compound & symmetry & system & method & remark & result & experiment \\
\hline
VWCN & P3m1 & -0.8% uniaxial strain along [11-20] & DFT (PBEsol) & doubtful: the differences between the cells may be largely numerical noise or rounding & orientationally averaged unscreened plasma frequency 2.132 eV; ⟨ρλ⟩ (orientational average) 33.14 10⁻¹⁶ Ω m² & - \\
SrPbF6 & #166 & at the lattice parameters of SrGeF6 & PET-MAD-S 1.6+D3(BJ) (machine-learned potential) & without LO-TO splitting & highest phonon wavenumber at q = 0 (without LO–TO splitting) 674 1/cm & - \\
KAgZn3S2O2 & #8 & - & DFT-LDA & - & atomic volume 16.0 Å3/atom & - \\
TiTa2Nb3 & #123 & -3% [110] uniaxial strain & DFT (PBEsol) & - & lowest Γ-point phonon frequency excluding acoustic modes (imaginary reported as negative) 50.14 1/cm & - \\
TaNiAl2 & #123 & - & DFT (PBEsol) & - & bulk elastic modulus 171 GPa & - \\
Rb5AuO2Te & #123 & - & WC & doubtful: it includes the strain energy of another functional's geometry & heat of formation -1.02 eV per atom & - \\
TaNi4Al5 & #123 & - & SevenNet-0 (machine-learned potential) & - & bulk elastic modulus 180 GPa & - \\
tetragonal SrHfO3 & - & (110) biaxial strain, ε = -1.5% & revTPSS & - & theoretical E_g (direct) 4.251 eV & SrHfO3 (Pnma): band gap 6.1 eV (film, spectroscopic ellipsometry) \\
NbTaMo4 & #35 & - & HSE06 hybrid DFT & - & theoretical E_gap 0.00 eV & - \\
BaSrAgBi & #216 & (111) biaxial strain, ε = +4.5% & HISS & - & theoretical E_g (direct) 0.437 eV; strain-induced change in total energy 23.34 meV atom⁻¹; direction-averaged in-plane stress σ_ip (positive for tension) 2.191 GPa & - \\
Mo2Ru3Ag2Rh & #38 & - & HSE06 hybrid DFT & - & atomic volume 14.6 Å3/atom & - \\
Si2S3O & #5 & (010) in-plane biaxial strain of +3%, no out-of-plane cell relaxation & HSE06 hybrid DFT & - & mean nearest-neighbour distance 1.887 Å; minimum distance from S to its nearest neighbors 2.126 Å; longest S bond length in the first coordination shell 2.150 Å & - \\
Al2BiSbO8 & #65 & - & DFT-LDA & - & lowest Γ-point phonon frequency excluding acoustic modes (imaginary reported as negative) 99.39 1/cm & - \\
Cd3STe2 & #44 & (001) biaxial strain, ε = -3% & DFT (PBEsol) & without LO-TO splitting & highest phonon wavenumber at q = 0 (without LO–TO splitting) 268 1/cm & - \\
SnGe13 & #119 & - & PET-OMat-S (machine-learned potential) & - & bulk elastic modulus 53 GPa & - \\
Y2IrCuC & #123 & - & HSE06 hybrid DFT & - & second-order elastic constant C33 477.7 GPa; second-order elastic constant C44 40.98 GPa; Poisson's ratio (Voigt–Reuss–Hill average) 0.269; v_L (polycrystal) 5.188 km/s; transverse acoustic velocity v_T in polycrystalline form 2.916 km/s; Debye temperature from elastic constants 363.7 K & - \\
Ga5BN6 & #156 & - & r2SCAN meta-GGA & - & ε(0) 15.5 & - \\
Al2Si2O7 & #12 & - & HSE06 hybrid DFT & - & theoretical E_gap 7.31 eV & - \\
LaGaSe2 & #31 & - & LAK & doubtful & CBM effective mass 0.69 mₑ & - \\
SrPtZn & #129 & - & PET-MAD-S 1.6 (machine-learned potential) & - & second-order elastic constant C44 35.26 GPa; Poisson's ratio (Voigt–Reuss–Hill average) 0.312; v_L (polycrystal) 3.241 km/s; transverse acoustic velocity v_T in polycrystalline form 1.695 km/s; Debye temperature from elastic constants 198.5 K & - \\
Mg2GeO4 & #122 & - & r2SCAN+D3(BJ)-ATM & - & orientationally averaged electronic relative permittivity ε_r,∞ 2.849; directionally averaged long-wavelength refractive index 1.688; optical birefringence (extraordinary minus ordinary) -0.013 & Mg2GeO4 (Fd-3m): refractive index 1.769 (powder, at 589 nm, grain immersion in white light) \\
TaNbW3 & #107 & - & r2SCAN meta-GGA & - & ρλ along the c-axis 11.70 10⁻¹⁶ Ω m² & - \\
SrCaAuSb & #216 & +1.5% [100] uniaxial strain & DFT (PBEsol) & - & strain-induced change in total energy 1.060 meV atom⁻¹; tension-positive uniaxial stress 0.827 GPa & - \\
MgAg2SnSe4 & #111 & +1.5% [001] uniaxial strain & MGGAC & - & theoretical E_g (direct) 0.937 eV & - \\